Computed values

PBE run on BaMnAs (space group P2₁2₁2₁, No. 19) finished: net magnetization = 0.00 μB per atom
PBE run on CuMnP (space group P4/nmm), +1.2% uniaxial strain along [100] finished: net magnetization = 0.00 μB per atom
PBEsol run on Pt₄GeV (space group P6̄m2, No. 187), biaxially strained by +2.4% in the (0001) plane, cell otherwise fixed finished: net magnetization = 0.24 μB per atom
r2SCAN run on NaTl₂MnF₆ (space group I4/mmm, No. 139) finished: net magnetization = 0.00 μB per atom
PBEsol run on CdCr₂SiO₆ (space group P3̄m1, No. 164) finished: net magnetization = 0.41 μB per atom
PBE+U run on Cr4MnO10 (space group C2/m) finished: net magnetization = 0.73 μB per atom
PBE+D3(BJ) run on MoVS₄ (space group P6̄m2, No. 187), biaxially strained by -3.6% in the (0001) plane, cell otherwise fixed finished: net magnetization = 0.08 μB per atom
LDA run on FePt (space group R-3m) finished: net magnetization = 1.59 μB per atom [experiment: FePt (P4/mmm): saturation moment per atom = 1.7 μB (magnetization)]
PBE run on MnFe₃PdNi₃ (space group P4mm, No. 99), -1% uniaxial deformation along [110] finished: net magnetization = 1.76 μB per atom
PBEsol run on MnFe₂Pd₄Ni₅ (space group Pmm2, No. 25), under biaxial strain of +2% in the (001) plane finished: net magnetization = 1.19 μB per atom
PBE+U run on Co₂BO₃F (space group Pnma, No. 62) finished: net magnetization = 0.00 μB per atom
r2SCAN run on Mn3As4O6F6 (space group I-43m) finished: net magnetization = 0.26 μB per atom
LDA run on MnAl (space group Pm3̄m, No. 221) finished: net magnetization = 0.89 μB per atom
PBE+U run on Ca3CuVO6 (space group C2/c) finished: net magnetization = 0.18 μB per atom
LDA run on Fe₂CoCu (space group P2/m, No. 10), under biaxial strain of +1.2% in the (001) plane finished: net magnetization = 1.67 μB per atom
PBE run on Ti₂VSe₃Te₃ (space group P3m1, No. 156), constrained to the Hf₂VSe₃Te₃ lattice finished: net magnetization = 0.13 μB per atom